Computed values

Q: What does r²SCAN+rVV10 give for a (101) slab of orthorhombic Ba3 Sb4 (Fdd2)?
A: The surface formation energy is 0.5 J m-2.

Task: estimate the r2SCAN result for a (20-1) slab of monoclinic Mg2 O5 Te1 (C2/c).
Answer: surface formation energy 1.4 J m-2

Task: estimate the r2SCAN result for orthorhombic B5 O12 Yb3 (Pmna).
Answer: bulk modulus K 204 GPa

Q: What does r2SCAN give for barite-type barium manganate?
A: The crystal density is 4.67 g cm⁻³ and the formation energy ΔEcp relative to the most competing phases is -19 meV/atom.
As measured, BaMnO4 (Pnma) has a density of 4.85 g/cm³ (298 K).

Task: estimate the PBEsol result for an O_i center in tetragonal Ge10 Sc11 (I4/mmm).
Answer: binding energy of an extra oxygen atom to the host lattice 3.85 eV, relaxation volume Ω_rel of an interstitial oxygen atom 0.1 Å³ and change in total magnetization of the cell upon insertion of one O atom 0.00 μ_B

Q: What does r2SCAN give for Li4La3Au4 (Immm)?
A: The formation energy E_f of the most favorable swap defect between two different elements is 0.92 eV.

Task: estimate the r²SCAN+rVV10 result for orthorhombic Au3 Bi1 Ca4 (Pmm2).
Answer: bulk modulus K 49 GPa

Q: What does r2SCAN give for Ba4GeO (C2/c) (remark: the magnetic order is undecided)?
A: The site magnetic moment (max.) is 0.09 μ_B, the saturation magnetization is 0.08 T and the absolute spin polarisation at the Fermi level is 53 %.

Q: What does r2SCAN give for PaZrCo (Fddd)?
A: The shear modulus G is 36 GPa and the modulus of elasticity is 98 GPa.

Task: estimate the PBEsol result for a (10-12) slab of hexagonal B4 Sc1 V1 (P6/mmm).
Answer: E_vac − EF 4.2 eV

Q: What does the study of a defect (r²SCAN, against HSE06's band edges) give for a Mg_i center in orthorhombic Al2 N3 Y1 (Cmc2_1)?
A: The defect formation energy at mid-gap under the most favorable growth conditions is 1.88 eV and the interstitial E_f at EF = Eg/2 (elemental chemical potential) is 1.88 eV.

Q: What does r²SCAN+rVV10 give for K3SbTe3 (P213)?
A: The shear modulus G is 8 GPa and the modulus of elasticity is 19 GPa.

Task: estimate the r²SCAN+rVV10 result for the (110) surface of AgTaWO6 (Ima2) (remark: a learned potential puts a cut that couldn't be used 0.76 J/m² lower; the crystal distorts in a learned potential).
Answer: ionisation energy I at the semilocal level 4.57 eV and depth of the conduction band minimum below the vacuum level in semilocal DFT 2.03 eV

Task: estimate the r²SCAN+rVV10 result for the (111) surface of Hf2GaSb3 (P-4m2).
Answer: surface formation energy 1.3 J m-2

Task: estimate the r2SCAN result for layered Li2MnO3.
Answer: site magnetic moment (max.) 2.48 μ_B, saturation magnetization 0.00 T and min(E_non-FM) − EFM -2 meV per magnetic atom
Experimentally, Li2MnO3 (C2/m) has an ordered moment of 2.345 μB (for Mn, 6 K, neutron powder diffraction).

Task: estimate the r2SCAN result for Y24Al7WO48 (P1).
Answer: bulk modulus K 150 GPa

Q: What does r2SCAN give for orthorhombic Ho2 P1 Se1 (Pmmn)?
A: The crystal density is 8.00 g cm⁻³, the formation energy ΔEcp relative to the most competing phases is -10 meV/atom and the density of states at the Fermi energy is 0.26 per eV per atom.

Task: estimate the HSE06 result for monoclinic N6 Sr5 Ti2 (C2/c).
Answer: V/N 18 Å^3/atom

Task: estimate the r²SCAN+rVV10 result for a (101) slab of orthorhombic Si2 Th1 W1 (Pnma).
Answer: E_vac − EF 3.5 eV

Q: What does r²SCAN, harmonic give for orthorhombic Bi2 Ge2 Zr5 (Cmce)?
A: The minimum optical phonon frequency at q = 0 (r2SCAN, imaginary given as negative) is 46 1/cm, the ω_max(Γ) (r2SCAN, no LO-TO splitting) is 233 1/cm, the lowest r2SCAN phonon frequency at zone-boundary points q = G/2 (negative if imaginary) is 19 1/cm, the most negative vibrational frequency with the r2SCAN meta-GGA (0 if all frequencies are real) is 0 1/cm, the maximum phonon frequency (r2SCAN) is 236 1/cm and the first moment of the normalized r2SCAN phonon density of states is 148 1/cm.

Task: estimate the rev-vdW-DF2 result for tetragonal Bi1 H1 Ti1 (P4/nmm).
Answer: magnetic moment 0.0 μB per atom

Q: What does r²SCAN+U give for orthorhombic B4 Ni7 O16 U1 (Pnnm)?
A: The shear modulus G is 86 GPa and the modulus of elasticity is 222 GPa.

Q: What does r2SCAN give for a (001) slab of orthorhombic Ge3 In1 Sr2 (Pnma)?
A: The surface formation energy is 0.7 J m-2.

Task: estimate the HSE06 result for cubic In1 Ru2 V1 (Fm-3m).
Answer: magnetic moment 0.0 μB per atom

Task: estimate the r2SCAN result for a (110) slab of orthorhombic Si3 Sr2 Zn1 (Fmmm).
Answer: E_vac − EF 3.4 eV

Q: What does r2SCAN give for tetragonal C2 Ce2 W1 (P4_2/mnm)?
A: The bulk modulus K is 123 GPa.

Q: What does r2SCAN give for triclinic Cd7 Pb1 S8 Se8 Zn8 (P1)?
A: The V/N is 24 Å^3/atom.

Q: What does r2SCAN give for Mg8O7(O2) (R-3m)?
A: The V/N is 10 Å^3/atom.

Task: estimate the r2SCAN result for orthorhombic Fe5 Ti1 (Cmmm).
Answer: V/N 12 Å^3/atom

Q: What does HSE06 give for AgAsF6 (Fm-3m)?
A: The calculated smallest direct gap is 3.91 eV.

Q: What does r²SCAN+rVV10 give for a (131) slab of orthorhombic Ge2 S1 Te2 (Cmc2_1)?
A: The surface formation energy is 0.4 J m-2.

Q: What does r2SCAN give for rhombohedral chromium diboride (R-3m) (remark: the magnetic order is undecided)?
A: The magnetic moment is 0.0 μB per atom.